Simulation summary

## EuCsTe2 [P63/mmc], +1.2% axial strain in the [0001] direction
PET-OMat-S (machine-learned potential) results
mean atomic volume: 43.2 Å³ per atom

## NbRu2Fe [P4/mmm]
DFT-PBEsol results
net spin moment: 1.02 μB per atom

## In2ZnGeO6 [R3], [0001] axis strained by -2.4%, remaining dimensions unchanged
DFT-PBEsol results
calculated minimum direct band gap: 1.710 eV

## LaNiRuSn2 [P4/nmm]
DFT-PBEsol results
enthalpy of formation: -0.52 eV atom⁻¹

## Pt3Nb [I4/mmm]
DFT (LDA) results
N(E) within ~0.2 eV of EF: 0.529 states/eV per atom
average electron speed at the Fermi level: 4.565 10⁵ m/s

## C2H6Cl5SeTa [Cmc21]
HSE06+D3 results
calculated minimum direct band gap: 3.322 eV
harmonic mean of the directional hole effective masses: 5.561 m₀

## Li7NbO6 [R3], +2% biaxial strain in the (11-20) plane
DFT-r2SCAN results
harmonic mean of the directional hole effective masses: 1.326 m₀
energy difference ΔE with respect to the unstrained lattice: 3.818 meV/atom
⟨σ∥⟩ (tension positive): 4.022 GPa

## InCdLiSe3 [Cm], +3% biaxial (010) strain at constant perpendicular cell length
DFT-r2SCAN results
electron effective mass m*: 0.18 m₀

## In6AlP2Sb5 [R3m]
PET-MAD-S 1.6 (machine-learned potential) results
enthalpy of formation: -0.24 eV atom⁻¹

## CaP2O4 [I4/mmm]
DFT-r2SCAN results
harmonic mean of the directional hole effective masses: 0.615 m₀

## Sc6GeTe4S [C2/m]
DFT-PBEsol results
calculated VBM–CBM gap: 0.00 eV

## SnPb3MgTe5 [R-3m], 14% unlike-species pairs, R3m ordering
DFT-HSE06 results
calculated VBM–CBM gap: 0.78 eV

## GeSc4Se7 [P-3m1]
rev-vdW-DF2 results
calculated minimum direct band gap: 1.375 eV

## Al2InBAs4 [Cm]
DFT-PBEsol results
mean atomic volume: 21.6 Å³ per atom

## wurtzite BP [P63mc], +2.25% shear strain between [1-100] and [11-20]
DFT (LDA) results
electron effective mass m*: 0.34 m₀
observed: unstrained BP (zincblende, F-43m): electron mass 0.67 m_e (300 K)

## Ni9ScMg2 [R-3m], under biaxial strain of -1% in the (0001) plane
GAM results
net spin moment: 0.21 μB per atom

## Ga5Zn2Hf4 [P2/m]
DFT-PBEsol results
mean atomic volume: 17.0 Å³ per atom

## MoSe2 [R-3m]
rev-vdW-DF2 results
ρ: 7.016 g cm⁻³
⟨dNN⟩: 2.558 angstrom
lattice parameter a: 3.278 angstrom
c: 38.74 angstrom
mean distance between the molybdenum site and the 6 closest atoms: 2.558 angstrom
observed: MoSe2 (2H, P63/mmc): density 6.9 g/cm³

## In3BN2P2 [P3m1], at a pressure of 3 GPa
TM results
N(E) within ~0.2 eV of EF: 0.108 states/eV per atom

## TaHfAlO6 [P42nm]
DFT-r2SCAN results
electron effective mass m*: 1.09 m₀

## wurtzite CdSe [P63mc], -1.2% axial strain in the [1-100] direction
DFT-HSE06 results
mean atomic volume: 28.9 Å³ per atom
observed: unstrained CdSe (P63mc): volume 28.05 Å³/atom (diffraction)

## YLaNa2S4 [I-4m2]
DFT-HSE06 results
mean atomic volume: 23.9 Å³ per atom

## ordered Ba0.5Sr0.5AlF5 [C2]
DFT-HSE06 results
electron effective mass m*: 0.55 m₀

## VCr3MgTe8 [R3m]
DFT-PBEsol results
N(E) within ~0.4 eV of EF: 0.415 states/eV per atom
spin polarization ratio near the Fermi energy: 26.44 %
largest local magnetic moment (spin contribution): 2.836 μB

## Ga4CdP4S [R3m], +1.5% biaxial (10-10) strain at constant perpendicular cell length
BEEF-vdW results
calculated VBM–CBM gap: 1.23 eV

## Cu2NiFe [I-4m2], using the FePtCu2 cell parameters
TASK results
N(E) within ~0.2 eV of EF: 0.515 states/eV per atom
average electron speed at the Fermi level: 4.107 10⁵ m/s
spin polarization ratio near the Fermi energy: -47.50 %
largest local magnetic moment (spin contribution): 3.429 μB

## C2I4O2Pt2 [C2/c], under biaxial strain of +1.6% in the (010) plane
sX-LDA results
calculated minimum direct band gap: 2.132 eV

## PtNiFe8Mn4 [C2]
DFT-r2SCAN results
remark: doubtful: it includes the strain energy of another functional's geometry
enthalpy of formation: 0.27 eV atom⁻¹

## SrSb2O4 [R-3m]
PET-MAD-S 1.6+D3(BJ) (machine-learned potential) results
remark: doubtful: the cell is unstable against strain in DFT
C11: 97.12 GPa
C12: 106.7 GPa
C13: 16.20 GPa
C33: 54.08 GPa
C44: -6.76 GPa

## CdLi2STe [P3m1], under biaxial strain of +4.5% in the (0001) plane
DD-RSH-CAM results
calculated minimum direct band gap: 2.697 eV

## IrRuY [Imma], under biaxial strain of -1.2% in the (001) plane
PET-MAD-S 1.6 (machine-learned potential) results
energy difference ΔE with respect to the unstrained lattice: 3.118 meV/atom
⟨σ∥⟩ (tension positive): -2.409 GPa

## CaCoS2O8 [C2/m]
DFT-HSE06 results
shortest O–X distance (X in the first shell): 1.446 angstrom
longest O–neighbour distance in the first coordination sphere: 1.481 angstrom